DFT results

## β-NbH
DFT (LDA) results
average volume per atom: 10 A^3/atom

## Ag2HgGeS3Se in Cm
DFT-HSE06 results
average volume per atom: 24 A^3/atom

## Sc3AlO in Pm-3m
vdW-DF3-opt2 results
average volume per atom: 17 A^3/atom

## Zr2Cd in I4/mmm
DFT-PBEsol results
average volume per atom: 21 A^3/atom

## CdMg3SeTe3 in Amm2
PET-OMat-S+D3(BJ) (machine-learned potential) results
average volume per atom: 32 A^3/atom

## Cu3Cd in Pm-3m
DFT-r2SCAN results
average volume per atom: 14 A^3/atom

## FeCr2S4 in C2/m, at 6 GPa
r2SCAN+rVV10 results
average volume per atom: 13 A^3/atom
measured: FeCr2S4 (Fd-3m) at ambient pressure: volume 17.85 Å³/atom (diffraction)

## zinc-blende MgSe in F-43m, +1.5% (111) biaxial strain
DFT-HSE06 results
average volume per atom: 27 A^3/atom

## anti-ThCr2Si2-type Er2BiO2 in I4/mmm
DFT-PBEsol results
average volume per atom: 20 A^3/atom

## MoWGe2Si2 in C2/m
DFT (LDA) results
average volume per atom: 14 A^3/atom

## WCu4 in I4/mmm
DFT (LDA) results
average volume per atom: 12 A^3/atom

## TaS2 in R-3m, -1.6% biaxial strain in the (0001) plane
r2SCAN+rVV10 results
average volume per atom: 19 A^3/atom
measured: unstrained TaS2 (Fmm2): volume 35.06 Å³/atom (diffraction)

## In3SnGe2Sb3 in R3
SevenNet-l3i5 (machine-learned potential) results
average volume per atom: 28 A^3/atom

## KNaBa2Br6 in R3, -0.75% (0001) biaxial strain
PET-OMat-S (machine-learned potential) results
average volume per atom: 41 A^3/atom

## rock-salt CdS in Fm-3m, -0.5% biaxial strain in the (110) plane
MACE-MPA-0 (machine-learned potential) results
average volume per atom: 21 A^3/atom
measured: unstrained CdS (F-43m): volume 24.81 Å³/atom (diffraction)

## Zr3Si3N8 in R-3m
HISS+SOC results
average volume per atom: 11 A^3/atom